Computed values

Calculations on CoHf2Se6 (cobalt hafnium selenide) [P-3m1] with r2SCAN+rVV10 (remark: the magnetic order is undecided) yield a maximum magnetic moment on an individual atom of 0.14 μ_B, a J_s of 0.01 T, an absolute spin polarisation at the Fermi level of 6 % and an energy gain of the FM state over the most stable alternative spin configuration of 0.0 meV per magnetic atom.
Calculations on pyrite-type MgTe2 [Pa-3] with diffusion Monte Carlo on cohesion (with LDA's fixed nodes, against r2SCAN) yield a ΔE_coh (DMC − DFT) of 0.06 eV per atom.
With r2SCAN+rVV10, we obtain for BaWC2 (barium tungsten carbide) [I4/mmm] a ΔH_f of 0.1 eV per atom.
Calculations on Sc2B (scandium boride) [Cmcm] with DFT (r2SCAN) yield a volumetric mass density of 3.18 g/cm3, an energy relative to competing phases of 120 meV atom⁻¹, an atomisation energy per atom of 5.08 eV per atom and a D(E_F) of 0.56 per eV per atom.
With r2SCAN+rVV10, we obtain for Sn3NbTe5 (tin niobium telluride) [P312] a calculated energy gap of 0.0 eV.
Calculations on CrNiSi2 (chromium nickel silicide) [R3] with DFT (r2SCAN) yield a volumetric mass density of 5.95 g/cm3, an energy relative to competing phases of 92 meV atom⁻¹, an atomisation energy per atom of 4.66 eV per atom and a D(E_F) of 0.40 per eV per atom.
Calculations on K2Mn7Fe4O20(OH)2 [Cm] with r2SCAN+U yield a magnetic moment per atom of 0.3 μ_B/atom.
With DFT (r2SCAN), we obtain for Mn2Be17 intermetallic [R-3m] a volumetric mass density of 2.72 g/cm3, an energy relative to competing phases of -10 meV atom⁻¹, an atomisation energy per atom of 3.83 eV per atom and a D(E_F) of 0.12 per eV per atom.
With DFT (r2SCAN), we obtain for Mn3MoN4 (manganese molybdenum nitride) [Pmn21] an E(lowest non-altermagnetic order) − E(lowest altermagnetic order) of -33.1 meV per magnetic atom.
With AFQMC on cohesion (with the RPA's size correction), we obtain for Ba2CaMoO6 (barium calcium molybdenum oxide) [Fm-3m] an AFQMC cohesive energy of 5.79 eV per atom and a relative correlation contribution to the cohesive energy of 45 %.
With r2SCAN+rVV10, we obtain for CoFeC2N6H12S4 [P1] a K_0 of 20 GPa.
Calculations on NiTiGeO5 [P-1] with r2SCAN+U yield a volumetric mass density of 5.41 g/cm3.
Calculations on Ho2(SO4)3 [Pbcn] with r2SCAN+rVV10 (remark: 4f moments left out) yield a magnetic moment per atom of 0.0 μ_B/atom.
Calculations on the KNaBaSrIr6Ge6(0 0 1) surface [Pmm2] with DFT (r2SCAN) yield a surface energy per unit area of 0.1 J m⁻².
Calculations on FeCuC (iron copper carbide) [P-3m1] with DFT (r2SCAN) (remark: the magnetic order is undecided) yield a magnetic moment per atom of 0.9 μ_B/atom.
Calculations on LiBeSb (lithium beryllium antimonide) [F-43m] with DFT (r2SCAN) yield a volume of 18 Å3/atom. Measurements on LiBeSb (P63mc) find a volume of 16.78 Å³/atom (diffraction).